Calculations on K₃As (space group P6₃/mmc) with LDA yield a V/N of 34 A^3/atom. Measurements on it find a volume of 36.99 Å³/atom (diffraction).
With PBEsol, we obtain for Pb3Ge5 (space group Amm2) a V/N of 29 A^3/atom.
Calculations on HfZr5As8 (space group I-4) with r2SCAN+SOC yield a V/N of 19 A^3/atom.
Calculations on WNi₃Ga₂ (space group P4/mmm) with r2SCAN yield a V/N of 12 A^3/atom.
Calculations on CuAu-ordered CuInS₂ (space group P4̄m2) (-0.5% biaxial strain in the (001) plane) with HISS yield a V/N of 21 A^3/atom. When unstrained CuInS2 (I-42d) is measured, the volume is 21.20 Å³/atom (diffraction).
With HISS, we obtain for ordered Ge₀.₅Sn₀.₅S₀.₂₅Se₀.₇₅ (space group Pmm2) a V/N of 25 A^3/atom.
Calculations on Hf₂PbN (space group P6₃/mmc) with r2SCAN+SOC yield a V/N of 17 A^3/atom.
With r2SCAN+SOC, we obtain for LaYH4 (space group P4/mmm) (1 + 1 superlattice) a V/N of 13 A^3/atom.
Calculations on CaVZnF₆ (space group P312) (+1.2% biaxial strain in the (0001) plane) with HSE06 yield a V/N of 14 A^3/atom.
Calculations on Mg3ZnCd (space group Imm2) (at 1.5 GPa) with rMS-RPBEl yield a V/N of 21 A^3/atom.
Calculations on ZrSnPt₃Se₁₀ (space group P3m1) with rVV10 yield a V/N of 24 A^3/atom.
With LDA, we obtain for ordered RbCd₀.₅Zn₀.₅P (space group P6̄m2) a V/N of 26 A^3/atom.
Calculations on ordered Hg₀.₄Zn₀.₆S₀.₄Te₀.₆ (space group R3m) (-0.5% biaxial strain in the (10-10) plane) with Stillinger-Weber (force field) yield a V/N of 27 A^3/atom.
Calculations on AlBAs₂ (space group P4̄m2) with PET-MAD-S 1.6 (machine-learned potential) yield a V/N of 18 A^3/atom.
Calculations on LiLa₂AuO₂Te₂ (space group P4̄m2) with r2SCAN+D4 yield a V/N of 22 A^3/atom.
With LDA, we obtain for Ca₂CuAl₇ (space group P4mm) a V/N of 19 A^3/atom.